DFT results

- wurtzite AlSb in P6₃mc: PBEsol transverse speed of sound in a polycrystal 2.580 km/s, elastic Debye temperature 277.4 K [observed: AlSb (F-43m): transverse speed of sound 2.84 km/s; AlSb (zincblende, F-43m): Debye temperature 292 K (300 K)]
- niobium molybdenum nitride (NbMoN₂) in Pmm2: PET-OMat-S (machine-learned potential) bulk modulus 341 GPa
- hafnium sulfide (HfS) in P6̄m2, fixed TiS cell: r²SCAN density of states within about 0.2 eV of the Fermi level 0.066 states/eV per atom
- tantalum vanadium boride (TaV₂B₆) in R3̄m: revTPSS density of states within about 0.4 eV of the Fermi level 0.419 states/eV per atom
- yttrium selenide (YSe) in Fm3̄m, fixed YS cell: PBEsol (remark: doubtful) electron-phonon coupling constant λ 0.544
- antiperovskite Ca₃NSb: vdW-DF-cx formation energy -1.38 eV per atom
- AlB2-type B₂Sc, sheared by +1.5% between the [112̄0] and [0001] axes: WC density of states within about 0.2 eV of the Fermi level 0.304 states/eV per atom, mean Fermi velocity 6.058 10⁵ m/s, energy relative to the unstrained cell 1.308 meV/atom, shear stress 2.820 GPa
- hexagonal-diamond Ge in P6₃/mmc, starting from the lonsdaleite prototype: PBEsol lattice constant a 3.996 Å, lattice constant c 6.587 Å, density 5.297 g/cm³, mean distance to the nearest neighbour 2.451 Å, shortest distance from Ge to another atom 2.451 Å [observed: Ge (P63/mmc): a = 3.986, c = 6.577 Å (nanostructure, synchrotron X-ray diffraction); Ge (diamond cubic, Fd-3m): density 5.35 g/cm³ (given as specific gravity)]
- aluminum niobium carbide (AlNbC₂) in P6̄m2: PET-OMAD-S (machine-learned potential) elastic constant C44 47.24 GPa, Poisson's ratio (Hill average) 0.302, longitudinal speed of sound in a polycrystal 7.930 km/s, transverse speed of sound in a polycrystal 4.221 km/s, elastic Debye temperature 637.2 K
- sphalerite-type CdTe, (001)-plane biaxial strain: -2%: PBEsol (remark: without LO-TO splitting) highest zone-center phonon frequency 148 cm⁻¹ [observed: unstrained CdTe (F-43m): highest zone-centre phonon 141 cm⁻¹ (Raman scattering)]
- alpha-Sn in Fd-3m: PBEsol density of states within about 0.2 eV of the Fermi level 0.070 states/eV per atom, shear modulus (Hill average) 21.72 GPa, Young's modulus (Hill average) 55.55 GPa, elastic constant C11 62.15 GPa, elastic constant C12 31.72 GPa, elastic constant C44 27.57 GPa [observed: C11 69 GPa (inelastic neutron scattering), C12 33 GPa (inelastic neutron scattering data), C44 36.2 GPa (gray tin, 300 K); Sn (I41/amd): shear modulus 18 GPa, Young's modulus 50 GPa]
- vacancy-ordered double perovskite Cl₆Cs₂Sn in Fm3̄m: PBEsol longitudinal speed of sound in a polycrystal 2.320 km/s, transverse speed of sound in a polycrystal 1.310 km/s, elastic Debye temperature 138.5 K